Computed values

Task: estimate the vdW-DF result for orthorhombic Ni3Pd3Fe2 (Pmmm, #47) (-3% (001) biaxial strain).
Answer: net moment 1.12 μB per atom

Q: What does DFT-HSE06 give for Hf2Ti2N (Cmmm)?
A: The volume is 16.5 Å³ per atom.

Task: estimate the r2SCAN+SOC result for orthorhombic ZnTa3N (Cmcm, #63) (under 2 GPa).
Answer: density of states within about 0.2 eV of the Fermi level 0.321 states/eV per atom

Task: estimate the DFT-r2SCAN result for cubic PtCs2I6 (Fm-3m, #225) (+0.75% (111) biaxial strain).
Answer: volume 43.5 Å³ per atom
Measurements on unstrained PtCs2I6 (Fm-3m) find a volume of 38.59 Å³/atom (diffraction).